DFT results

Experiment gives undoped GaP (F-43m) a band gap of 2.26 eV (300 K).
Q: What does WC give for Si replacing P in zinc blende gallium phosphide (1 in 16)?
A: The computed largest Eg near the Fermi energy is 1.387 eV and the computed electronic gap between occupied and empty levels is 0.000 eV.

Q: What does DFT (PBEsol) give for Sn replacing Sc in trigonal ScCu2InO4 (P-3m1) (1 in 4)?
A: The computed largest Eg near the Fermi energy is 0.622 eV and the computed electronic gap between occupied and empty levels is 0.000 eV.

Task: estimate the HSEsol result for Sn substituting for P in cristobalite-type BPO4 (I-4) (1 in 5).
Answer: computed largest Eg near the Fermi energy 5.248 eV, computed electronic gap between occupied and empty levels 0.233 eV, M_tot per cell 1 μB and max. atomic spin moment ms 0.172 μB

Q: What does HSE06@PBE give for Cl replacing O (site 1 of 5) in monoclinic Y2GeSiO7 (Cm) (1 in 21) (remark: doubtful)?
A: The computed largest Eg near the Fermi energy is 2.157 eV.

Q: What does DFT-LDA give for a neutral O interstitial in WMoSeTe3 (P3m1) (24-atom cell)?
A: The computed largest Eg near the Fermi energy is 0.237 eV and the computed electronic gap between occupied and empty levels is 0.237 eV.

Experiment gives Mo0.5W0.5Se2 (monolayer, P63/mmc) an optical gap of 1.63 eV (monolayer, 12 K, photoluminescence).
Q: What does GFN1-xTB (tight binding) give for neutral O at an interstitial site in hexagonal WMoSe4 (P-6m2) (24-atom cell)?
A: The computed largest Eg near the Fermi energy is 0.717 eV and the computed electronic gap between occupied and empty levels is 0.717 eV.

Task: estimate the DFT (PBE) result for Sn replacing Ga (site 2 of 2) in trigonal InGa2Al3N6 (P3m1) (1 in 6).
Answer: computed largest Eg near the Fermi energy 0.569 eV and computed electronic gap between occupied and empty levels 0.000 eV

Task: estimate the DFT (PBE) result for a neutral O vacancy in ZnAl2O4 spinel (Fd-3m) (28-atom cell).
Answer: computed largest Eg near the Fermi energy 2.402 eV and computed electronic gap between occupied and empty levels 2.402 eV

In experiments on undoped CdSe (sphalerite, F-43m), the band gap is 1.7 eV (300 K, direct).
Task: estimate the r2SCAN0 result for a neutral missing Cd atom in zinc blende cadmium selenide (32-atom cell) (remark: doubtful: differences from other cells or methods may come from unequal k-meshes, smearings or other settings).
Answer: computed largest Eg near the Fermi energy 1.348 eV, computed electronic gap between occupied and empty levels 0.693 eV, M_tot per cell 2 μB and max. atomic spin moment ms 0.208 μB

In the lab, PbS (Fm-3m) shows a band gap of 0.41 eV (cubic, 298 K).
Q: What does mBJ give for galena (PbS) (Fm-3m)?
A: The computed largest Eg near the Fermi energy is 1.241 eV and the computed electronic gap between occupied and empty levels is 1.241 eV.

Task: estimate the HSE06+D3(BJ)-ATM result for ZrRuO4 (Cmmm).
Answer: computed largest Eg near the Fermi energy 1.853 eV, computed electronic gap between occupied and empty levels 1.853 eV and max. atomic spin moment ms 1.227 μB

Q: What does DFT (r2SCAN) give for C replacing N (site 8 of 8) in monoclinic Si5GeN8 (Pm) (6.25% C)?
A: The computed largest Eg near the Fermi energy is 2.828 eV and the computed electronic gap between occupied and empty levels is 1.198 eV.

Q: What does hybrid DFT (HSE06) give for a sheet of WMoTe4?
A: The computed largest Eg near the Fermi energy is 1.651 eV and the computed electronic gap between occupied and empty levels is 1.651 eV.

As measured, Cs2PtCl6 (Fm-3m) has an optical gap of 2.16 eV (powder).
Task: estimate the DFT-LDA result for vacancy-ordered double perovskite cesium chloroplatinate (Fm-3m).
Answer: computed largest Eg near the Fermi energy 1.871 eV and computed electronic gap between occupied and empty levels 1.871 eV

Q: What does AM05 give for HgZnS2 (P63mc)?
A: The computed largest Eg near the Fermi energy is 0.313 eV and the computed electronic gap between occupied and empty levels is 0.313 eV.

Task: estimate the HSEsol result for tetragonal TiSi3C4 (P-4m2).
Answer: computed largest Eg near the Fermi energy 1.865 eV and computed electronic gap between occupied and empty levels 1.865 eV

Task: estimate the DFT-LDA result for a neutral missing Te atom in rhombohedral YInTeSe (R3m) (28-atom cell).
Answer: computed largest Eg near the Fermi energy 0.692 eV and computed electronic gap between occupied and empty levels 0.692 eV

As measured, ZnGa2Te4 (I-4) has a band gap of 1.35 eV (defect chalcopyrite, 298 K, structure uncertain).
Q: What does PBE0@PBE give for defect chalcopyrite zinc gallium telluride (I-4)?
A: The computed largest Eg near the Fermi energy is 2.482 eV and the computed electronic gap between occupied and empty levels is 2.482 eV.

Task: estimate the DFT (PBEsol) result for a neutral missing O atom in calcite-type magnesium carbonate (40-atom cell).
Answer: computed largest Eg near the Fermi energy 3.296 eV and computed electronic gap between occupied and empty levels 3.296 eV

Q: What does DFT (PBE) give for N substituting for O (next to 1 Nb and 1 Ta) in TaNbO5 (P21/m) (1 in 20)?
A: The computed largest Eg near the Fermi energy is 1.144 eV and the computed electronic gap between occupied and empty levels is 0.992 eV.

Task: estimate the DFT (PBE) result for a two-dimensional crystal of GeCrTe3.
Answer: computed largest Eg near the Fermi energy 0.388 eV and computed electronic gap between occupied and empty levels 0.388 eV

Task: estimate the PBE+D3(BJ) result for a neutral missing C atom (site 1 of 3) in tetragonal SnSi4C5 (I-4m2) (50-atom cell).
Answer: computed largest Eg near the Fermi energy 1.069 eV and computed electronic gap between occupied and empty levels 0.000 eV

Experiment gives Sb4S3Se3 (alloy, Pnma) a band gap of 1.33 eV (nanostructure, optical absorption).
Q: What does hybrid DFT (HSE06) give for Sb4S3Se3 (Pmc21)?
A: The computed largest Eg near the Fermi energy is 1.308 eV and the computed electronic gap between occupied and empty levels is 1.308 eV.

Task: estimate the HSE06@PBE result for a neutral Sb-on-As antisite in Ga3Al2As2Sb3 (Cm) (30-atom cell).
Answer: computed largest Eg near the Fermi energy 1.065 eV and computed electronic gap between occupied and empty levels 1.065 eV